First-principles data

crystal, symmetry, system, method, remark, result, expt.
Nb2Se3, "P21/m, no. 11", -, GFN1-xTB (tight binding), -, volume 18.1 Å³ per atom, volume 20.02 Å³/atom (diffraction)
In2Al6As7P, P3m1, -, LDA, -, mean electron effective mass 0.08 electron masses, -
CuAlS2, "Cm, no. 8", -, r²SCAN, -, onset of strong absorption (10 per μm) 2.619 eV; reflectance at 589 nm 23.62 %; refractive index at 589 nm 2.883; extinction coefficient at 589 nm 0.137; refractive index at 193 nm 3.103; extinction coefficient at 193 nm 1.499, "CuAlS2 (chalcopyrite, I-42d): refractive index 2.4"
Mn4Rh4Ir3PtSi4, P-43m, -, r²SCAN, -, volume 13.4 Å³ per atom, -
cubic perovskite AgNiF3, -, -, v2-sregTM, -, largest spin moment on one atom 1.660 μB, -
Mg2ZrTaN4, P2/m, -, GGA-PBEsol, -, volume 10.8 Å³ per atom, -
CdGeO3, "R-3c, no. 167", at 20 GPa, GGA-PBEsol, -, calculated smallest direct gap 1.935 eV, -
In4Pb, "P-3m1, no. 164", -, PBEsol+D3, -, density of states within about 0.2 eV of the Fermi level 0.438 states/eV per atom, -
Cs3K2AgSb2, "R-3m, no. 166", -1.2% biaxial strain in the (10-10) plane, GGA-PBEsol, -, volume 39.5 Å³ per atom, -
GdLu5N6, C2/m, -, GGA-PBEsol, -, net magnetic moment 0.58 μB per atom, -
TaPt7, "C2/m, no. 12", -, GGA-PBEsol, -, formation energy -0.42 eV per atom, -
TbMn4Au, "F-43m, no. 216", -, GGA-PBEsol, not the ground state, density of states within about 0.2 eV of the Fermi level 2.554 states/eV per atom; spin polarisation near the Fermi level -23.26 %; largest spin moment on one atom 5.956 μB, -
Cs2LiNF6, Fm-3m, at 6 GPa, GW (G₀W₀@PBEsol), -, calculated band gap 5.05 eV, -
NiGaF5, "Immm, no. 71", -, PBEsol+SOC, -, net magnetic moment 0.29 μB per atom, -
ordered Mg0.2Cd0.4Hg0.4Te, "I-4m2, no. 119", +2% uniaxial strain along [001], r²SCAN, -, "energy relative to the unstrained cell 0.965 meV/atom; uniaxial stress, positive in tension 0.471 GPa", -
Sc2S2Se, R-3m, -, rev-vdW-DF2, -, bulk modulus 37 GPa, -
Ti3Co13, P-6m2, -, MACE-MPA-0 (machine-learned potential), without LO-TO splitting, highest zone-center phonon frequency 280 cm⁻¹, -
COSe, "R3m, no. 160", -, HSE06+D3, -, volume 25.7 Å³ per atom, -
TaNbI6Br2, C2, +0.75% uniaxial strain along [010], rVV10, -, volume 34.7 Å³ per atom, -
C13H6S12, "P-1, no. 2", at 0.5 GPa, rVV10, -, calculated band gap 0.52 eV, -
NaLaNiCuAs2, "P-6m2, no. 187", +0.8% biaxial strain in the (0001) plane, r²SCAN, -, calculated band gap 0.00 eV, -
YIr2Ge2, "P4/nmm, no. 129", -, GGA-PBEsol, -, density of states within about 0.2 eV of the Fermi level 0.446 states/eV per atom; shear modulus (Hill average) 52.74 GPa; Young's modulus (Hill average) 143.9 GPa; elastic constant C11 236.1 GPa; elastic constant C12 141.7 GPa; elastic constant C13 144.4 GPa, -
Ag3BrI2, Imm2, -, GGA-PBEsol, -, density 5.700 g/cm³; mean distance to the nearest neighbour 2.716 Å; lattice constant a 4.506 Å; lattice constant b 13.49 Å; lattice constant c 6.299 Å; mean distance from the Ag site to its 4 nearest neighbours 2.748 Å, -
Ni5AuIn9, "P31m, no. 157", -, GGA-PBEsol, without LO-TO splitting, highest zone-center phonon frequency 222 cm⁻¹, -
BaLa4Y4, "I4/mmm, no. 139", -, PET-OMat-S (machine-learned potential), -, elastic constant C44 18.22 GPa; Poisson's ratio (Hill average) 0.294; longitudinal speed of sound in a polycrystal 2.773 km/s; transverse speed of sound in a polycrystal 1.498 km/s; elastic Debye temperature 149.5 K, -
Fe2CoCuB4, Imm2, -0.8% uniaxial strain along [100], GGA-PBEsol, -, "density of states within about 0.2 eV of the Fermi level 0.517 states/eV per atom; spin polarisation near the Fermi level -39.00 %; largest spin moment on one atom 0.864 μB; energy relative to the unstrained cell 0.445 meV/atom; uniaxial stress, positive in tension -2.075 GPa", -
Pd2Ge3, "P63/mmc, no. 194", -, GGA-PBEsol, without LO-TO splitting, highest zone-center phonon frequency 223 cm⁻¹, -
ErLa2O4Cl, "P4/mmm, no. 123", -, HSE, "not the ground state; doubtful: the run may have ended in a false, metastable or unconverged electronic or spin state", density of states within about 0.2 eV of the Fermi level 0.509 states/eV per atom; spin polarisation near the Fermi level -100 %, -
TaPt3S3Se5, "P3m1, no. 156", -, rVV10, -, formation energy -0.46 eV per atom, -
CoPt5Cu4, "P4/mmm, no. 123", -, HSE, -, volume 13.7 Å³ per atom, -
SiH3F, P21/c, +0.75% shear strain between [001] and [010], HSE06+D3, doubtful, hole mass (harmonic mean over directions) 2.404 m_e, -
WAl8, "I4/mmm, no. 139", +2% biaxial strain in the (001) plane, rev-vdW-DF2, -, density of states within about 0.2 eV of the Fermi level 0.474 states/eV per atom, -